DFT results

| Crystal | Space group | System | Theory | Remark | Result | experiment |
|---|---|---|---|---|---|---|
| ordered GaP₀.₅Sb₀.₅ | No. 115 | biaxial ε∥ = +1%, (001) plane | PBE+D4 | doubtful: the gap is so narrow that the bands may be crossed or inverted | computed minimum direct energy gap 0.135 eV | - |
| chalcopyrite LiInTe₂ | No. 122 | +4.5% equibiaxial strain in (001), other strain components zero | HSE | - | computed band gap Eg 1.93 eV | unstrained LiInTe2 (tetragonal, I-42d): band gap = 1.5 eV (direct) |
| NbMoN₂ | No. 164 | +3% uniaxial deformation along [0001] | PW91 | - | density of states within about 0.2 eV of the Fermi energy 0.420 states/eV per atom | - |
| delafossite PtCoO₂ | - | - | LDA+U | - | computed band gap Eg 0.00 eV | band gap = 0 eV (delafossite 3R, metallic, no gap) |
| Y₄Pd₄AlBi | No. 83 | +3% [100] uniaxial strain, lateral dimensions fixed | PW91 | doubtful | strain energy Es 7.794 meV atom⁻¹ | - |
| CdSn₅O₆ | No. 6 | - | rVV10 | - | hole eff. mass (directional harmonic avg.) 1.290 m_0 | - |
| Mg₆SeSTe₄ | No. 143 | - | r²SCAN | - | average electron effective mass 0.23 m_0 | - |
| orthorhombic tridymite (SiO2) | C2221 | +4.5% uniaxial strain along [010] | MACE-MPA-0 (machine-learned potential) | - | strain energy Es 6.731 meV atom⁻¹; uniaxial stress (+ tensile, − compressive) 3.331 GPa | - |
| K₂V₈O₁₇ | No. 12 | - | PBE+U | - | magnetic moment per atom 0.30 μB/atom | - |
| tungstenite (WS₂) | No. 194 | - | rev-vdW-DF2 | - | atomic volume 18.0 Å^3/atom | volume = 17.68 Å³/atom (diffraction) |
| ordered ReS₁.₅Se₀.₅ | - | free-standing 2D crystal | PBE+SOC | - | density of states within about 0.2 eV of the Fermi energy 0.250 states/eV per atom | - |
| Ti₃GeO₈ | No. 65 | biaxial ε∥ = +2.4%, (010) plane | GFN1-xTB (tight binding) | - | atomic volume 9.6 Å^3/atom | - |
| WZrS4 | - | sheet | vdW-DF-cx | - | E_form -1.15 eV per atom | - |
| ScAuP | P-62m | - | PET-OMat-S (machine-learned potential) | - | GH 22.29 GPa; VRH Young's modulus 62.51 GPa; c11 125.2 GPa; c12 104.7 GPa; c13 85.78 GPa; c33 153.8 GPa | - |
| ordered Sr₀.₅Ca₀.₅HfO₃ | No. 123 | - | GGA-PBE | doubtful: it includes the strain energy of another functional's geometry | E_form -3.33 eV per atom | - |
| Cu₂CoSnS₄ | No. 42 | +2% uniaxial deformation along [001] | GGA-PBEsol | - | maximum local spin moment 1.831 Bohr magnetons; strain energy Es 1.055 meV atom⁻¹; uniaxial stress (+ tensile, − compressive) 1.029 GPa | - |
| ordered CsAl₀.₅Ga₀.₅S₂ | No. 5 | biaxial ε∥ = +1.2%, (001) plane | DFT-LDA | - | computed band gap Eg 2.88 eV | - |
| ScB7N8 | Amm2 | - | rev-vdW-DF2 | - | atomic volume 9.6 Å^3/atom | - |
| ordered WGe₀.₅Si₁.₅ | No. 10 | - | GGA-PBEsol | - | density of states within about 0.4 eV of the Fermi energy 0.161 states/eV per atom | - |
| IrIn | No. 221 | biaxial ε∥ = +1%, (001) plane | AM05 | - | atomic volume 16.5 Å^3/atom | - |
| CuO | No. 225 | - | GGA-PBEsol | - | elastic Debye temperature θD 386.2 K | CuO (C2/c): Debye temperature = 390 K (calorimetric, low-temperature heat capacity) |
| GaPb₃ | No. 194 | biaxial ε∥ = +3%, (0001) plane | MACE-MPA-0 (machine-learned potential) | - | strain energy Es 6.849 meV atom⁻¹; mean in-plane stress (negative in compression) 1.156 GPa | - |
| ordered In₀.₅Sc₀.₂₅Al₀.₂₅N | No. 156 | - | WC | - | computed minimum direct energy gap 0.854 eV | - |
| CaLa₂CrO₆ | No. 148 | - | GGA-PBEsol | - | density of states within about 0.2 eV of the Fermi energy 0.571 states/eV per atom; spin polarization near EF 100 %; maximum local spin moment 1.830 Bohr magnetons | - |